compound & space group & case & theory & work function [eV] & measured \\
\hline
FeHC5O4 & C2/m & (20-1) surface, ending in O over O and Fe2H2C10O4 & DFT (r2SCAN) & 4.53 & - \\
Al₄Ag₈La(110) surface & I4/mmm, no. 139 & LaAl₂ termination above 2 Ag & DFT (r2SCAN) & 3.03 & - \\
Mo₅W₂V(110) surface & I4/mmm, no. 139 & VMo₃ termination above W₂Mo₂ & DFT (r2SCAN) & 4.54 & - \\
Al₈Fe₄Nd(101) surface & I4/mmm, no. 139 & Al termination above NdFe₂Al₂ & DFT (r2SCAN) & 3.89 & - \\
Al₂Co₃Si(103) surface & P4/mmm, no. 123 & Al2Co3Si termination above Al2Co3Si & DFT (r2SCAN) & 4.84 & - \\
ScDySb(001) surface & P4/nmm, no. 129 & Dy termination above Sb & r²SCAN+rVV10 & 2.79 & - \\
GaV₇(110) surface & I4/mmm, no. 139 & V₃Ga termination above 4 V & DFT (r2SCAN) & 3.47 & - \\
ZnSc₃O(110) surface & Pm3̄m, no. 221 & ScZnO termination above 2 Sc & DFT (r2SCAN) & 2.87 & - \\
InIr₂RhMg₂Y₃(011) surface & Amm2, no. 38 & In termination above YMgRh & DFT (r2SCAN) & 3.83 & - \\
InCa₄Ge₄(001) surface & C2/c, no. 15 & half a plane of In termination above Ca & DFT (r2SCAN) & 2.62 & - \\
Sn₆NiHo₂(001) surface & Cmmm, no. 65 & half a plane of Ho₂Sn₂ termination above NiSn₄ & DFT (r2SCAN) & 3.41 & - \\
NbFe6Al5 & Immm & (001) surface, ending in Fe2Al2 over NbFe2Al & DFT (r2SCAN) & 4.81 & - \\
CuDy₂Ge₆(011) surface & Amm2, no. 38 & Ge termination above Dy, Ge and Ge & DFT (r2SCAN) & 4.05 & - \\
C14 Ir₂Mg(0001) surface & - & half a plane of Mg termination above 3 Ir & DFT (r2SCAN) & 4.26 & - \\
nickel ditelluride(110) surface & Pa3̄, no. 205 & NiTe termination above Te & DFT (r2SCAN) & 4.84 & NiTe2 (P-3m1): work function = 4.5 eV (single crystal, (0001) face, 300 K, low-energy cutoff in two-photon photoemission) \\
La2NiRhZn4 & Amm2 & (001) surface, ending in La over 2 Zn and Rh & DFT (r2SCAN) & 2.57 & - \\